Crystal & Space group & System & Functional & Remark & Result & expt. \\
\hline
cubic Mg$_{2}$Si & - & zirconium substituting for magnesium, with 2.5% zirconium & GGA-PBEsol & doubtful & net spin moment of the cell 0.306 μB; largest spin moment on one atom 0.048 μB & - \\
LiMgPdSn-type SnCoFeTi & - & neutral iron antisite on the titanium site, supercell of 32 atoms & r²SCAN & - & density of states within about 0.4 eV of the Fermi level 0.703 states/eV per atom; spin polarisation near the Fermi level -5.70 %; net spin moment of the cell 14.03 μB; largest spin moment on one atom 2.931 μB & - \\
Cs2SeF2Cl4 & I4/mmm & neutral Cl interstitial, 36-atom cell & r²SCAN & - & largest shift of a host atom 0.063 Å & - \\
MgZn2-type Ni$_{2}$U & - & - & SevenNet-0 (machine-learned potential) & - & formation energy -0.3 eV/atom & formation enthalpy = -113.7 kJ/mol (295 K, solution calorimetry in liquid aluminium) \\
PdRu$_{6}$Nb$_{5}$ & No. 71 & (0 0 1) slab, 19.1 Å thick & PET-OMat-S (machine-learned potential) & - & surface energy 2.4 J/m2 & - \\
HgTl$_{2}$GeTe$_{4}$ & No. 121 & (1 0 0) slab, 8.3 Å thick & r²SCAN & - & ionization energy 5.4 eV & - \\
Pt4Bi3SbSe4 & Cm & - & GGA-PBEsol & - & formation energy -0.4 eV/atom & - \\
Au$_{2}$SnF$_{8}$ & No. 2 & free-standing 2D crystal, 2L & rVV10 & - & cleavage energy 0.4 J/m2 & - \\
PdGeBi & No. 12 & (1 0 0) slab, 8.8 Å thick & r2SCAN+rVV10 & - & work function 4.4 eV & - \\
YZr3Cu2 & P4mm & - & AM05 & - & density of states within about 0.4 eV of the Fermi level 0.898 states/eV per atom & - \\
AuRb$_{2}$Cl & No. 166 & - & r2SCAN+D3(BJ) & - & formation energy -1.2 eV/atom & - \\
Pt$_{3}$TiCa$_{2}$Si$_{4}$ & No. 21 & palladium substituting for platinum (4-fold site), sublattice concentration 1/9 & PET-OMat-S (machine-learned potential) & - & substitution energy 0.7 eV & - \\
CuAl5 & P-6m2 & neutral Cu-on-Al antisite (site 2 of 3), 24-atom cell, Cu-rich & r²SCAN & - & formation energy -0.1 eV & - \\
SnInSe$_{3}$ & No. 162 & free-standing 2D crystal, 1-layer slab & r2SCAN+D3(BJ) & - & electron affinity 4.7 eV & - \\
Ga$_{4}$V$_{2}$Sc & No. 139 & (1 0 1) slab, 4.0 Å thick & HSE & doubtful: it includes the strain energy of another functional's geometry & surface energy 1.5 J/m2 & - \\
ordered Ga$_{0.5}$Al$_{0.5}$P & No. 25 & neutral aluminum antisite on the gallium site (site 2 of 2), 48-atom supercell, referenced to the pure elements & GGA-PBEsol & - & formation energy -0.3 eV & - \\
Y2Cu2Ga & C2/c & (010) surface, 5.4 Å film & DFT-LDA & - & calculated band gap 0.0 eV & - \\
FeZr$_{6}$As$_{2}$ & No. 189 & - & r2SCAN+rVV10 & - & formation energy -0.7 eV/atom & - \\
cubic ZrC & - & - & r2SCAN+SOC & - & density of states within about 0.4 eV of the Fermi level 0.135 states/eV per atom & - \\
V$_{3}$TiO$_{8}$ & No. 1 & aluminum substituting for vanadium (site 1 of 3), sublattice concentration 1/9 & GGA-PBEsol & doubtful: it relaxed to a cell whose proportions differ from the given one's by over 8% & substitution energy -1.3 eV & - \\
GaCsCl$_{3}$ & No. 2 & (0 1 0) slab, 13.3 Å thick & r²SCAN & doubtful: it includes the strain energy of another functional's geometry & surface energy 0.1 J/m2 & - \\
Nb2IrRh & P4/mmm & - & BLYP & doubtful: it includes the strain energy of another functional's geometry & formation energy -0.5 eV/atom & - \\
SrLi$_{2}$GeS$_{4}$ & No. 121 & (1 0 0) slab, 6.5 Å thick & PET-OMAD-S (machine-learned potential) & - & surface energy 0.4 J/m2 & - \\
Sc2Pd3Al & P-3m1 & In substituting for Al, 1 in 8 & HSE & - & density of states within about 0.4 eV of the Fermi level 0.430 states/eV per atom & - \\
Ga6P5As & P31m & - & HSE & - & volume 21 Å³/atom & - \\
Au$_{2}$RhY & No. 119 & neutral yttrium antisite on the gold site (site 2 of 2), supercell of 32 atoms & r²SCAN & - & density of states within about 0.4 eV of the Fermi level 0.389 states/eV per atom & - \\
Mo$_{3}$Ge$_{2}$Si$_{4}$ & No. 139 & (0 0 1) slab, 11.9 Å thick & BEEF-vdW & - & density of states within about 0.2 eV of the Fermi level 0.487 states/eV per atom & - \\
MoNb & No. 227 & (1 1 0) slab, 9.0 Å thick & HSE & - & calculated band gap 0.0 eV & - \\
YMnCrSi2 & I-4m2 & La substituting for Y, 1 in 5 & HSE03 & - & density of states within about 0.4 eV of the Fermi level 0.295 states/eV per atom; spin polarisation near the Fermi level 19.45 %; net spin moment of the cell 1.155 μB; largest spin moment on one atom 4.042 μB & - \\
In$_{7}$P$_{2}$As$_{2}$Sb$_{3}$ & No. 8 & - & HSE & - & calculated gap between filled and empty levels 0.000 eV & - \\
GaMg$_{2}$Ba$_{2}$ & No. 15 & neutral interstitial gallium, 40-atom supercell, referenced to the pure elements & r2SCAN+SOC & doubtful: it includes the strain energy of another functional's geometry & formation energy 0.2 eV & - \\
Co$_{8}$Mo & No. 139 & (0 0 1) slab, 3.5 Å thick & HSE12s & - & net magnetic moment 2.2 μB/atom & - \\